DFT results

CaRhSn₂ (P2₁/m) by DFT (PBEsol) → volume 21.7 Å³/atom
Rb3MoSe4 (I-43m) by DFT (r2SCAN) → volume 35.6 Å³/atom
TaRuRhGa (I4̄m2) by r2SCAN+SOC → volume 14.7 Å³/atom
MgHfN₂ (Fdd2) by hybrid DFT (HSE06) → volume 13.9 Å³/atom
Bi2SeO6 (Ccce) by hybrid DFT (HSE06) → volume 13.9 Å³/atom
SrAu₂AgZn₂ (P3̄m1) by PET-MAD-S 1.6 (machine-learned potential) → volume 20.7 Å³/atom
Ba2SrCaSe2S2 (P2/m) by hybrid DFT (HSE06) → volume 30.7 Å³/atom
TiV3B4 (Cm) by DFT (r2SCAN) → volume 9.4 Å³/atom
Rh₆SnPb (Cmmm) by HSE12 → volume 15.2 Å³/atom
PtNi₂ (C2/m) by DFT (r2SCAN) → volume 12.3 Å³/atom
RhAu₈ (I4/mmm) by MACE-MPA-0 (machine-learned potential) → volume 17.6 Å³/atom
LiNbO3-type ZnGeO₃ (R3c) by DFT (PBEsol) → volume 9.6 Å³/atom
anti-K2NiF4-type K₄OBr₂ by SevenNet-0 (machine-learned potential) → volume 33.0 Å³/atom [experimental value: volume 31.25 Å³/atom (diffraction)]
Mn3B4 (Immm) by PET-OMat-S (machine-learned potential) → volume 7.9 Å³/atom [experimental value: volume 8.24 Å³/atom (diffraction)]
Ru2CoNi (P-6m2) by DFT (PBEsol) → volume 12.0 Å³/atom
Ti₈Co₃Ni (C2/m) by DFT (r2SCAN) → volume 14.4 Å³/atom